DFT results

crystal & symmetry & system & functional & theoretical VBM–CBM gap [eV] & experiment \\
\hline
pyrite-type MgTe2 & - & - & HSE06 & 1.87 & - \\
CdLi2Ge & Fm-3m, No. 225 & - & r2SCAN+rVV10 & 0.00 & - \\
Sn3In2S7 & P2_1/m, No. 11 & - & HSE06 & 1.01 & - \\
OsLi4H6 & R-3c, No. 167 & - & HSE06 & 4.00 & - \\
Ga2Ca2Br & P6_3/mmc, No. 194 & - & HSE06 & 0.00 & - \\
ilmenite BiNaO3 & R-3, No. 148 & - & HSE06+D3 & 2.92 & band gap 2.6 eV \\
Ba2SiO4 & Pnma, No. 62 & - & HSE06 & 4.55 & - \\
GaCd2AgSe2S2 & Cm, No. 8 & - & HSE06 & 0.98 & - \\
Ba2Si5N8 & Pmn2_1, No. 31 & - & r²SCAN & 3.34 & optical gap 3.98 eV (approximate) \\
Gd2PbSe4 & P2/m, No. 10 & - & HSE06 & 2.27 & - \\
Hf3ScN2 & P-3m1, No. 164 & - & r²SCAN & 0.00 & - \\
AgZnSe2O8 & C2/m, No. 12 & - & HSE06 & 1.82 & - \\
Pb2YSbO6 & C2/c & - & r²SCAN & 3.31 & - \\
Bi3AgS5 & C2/m, No. 12 & - & HSE06 & 1.07 & band gap 0.6 eV (polycrystal, 295 K, diffuse reflectance absorption edge) \\
PtBiSbO6 & P-31c, No. 163 & - & r2SCAN+rVV10 & 1.79 & - \\
LiSr4B3N6 & Im-3m & - & HSE06 & 3.25 & - \\
In3AgSb2Te2 & P-4m2, No. 115 & - & HSEsol & 0.44 & - \\
CdCu2SiTe2Se2 & C2, No. 5 & - & HSE06 & 1.36 & - \\
ordered Hg0.25Zn0.75Se & Pmn2_1, No. 31 & - & HSEsol & 1.61 & - \\
IrMg3O6 & R-3, No. 148 & - & r²SCAN & 0.79 & - \\
V5Se4 & I4/m, No. 87 & no spin & r²SCAN & 0.00 & - \\
YCuW2O8 & P2/c & - & r2SCAN0 & 3.27 & - \\
Sc2Se3O9 & P6_3/m, No. 176 & - & DD-r2SCANH with spin-orbit coupling & 7.34 & - \\
Ca2V2O7 & P-1 & - & TASK & 3.57 & band gap 2.67 eV (powder, UV-visible absorption edge) \\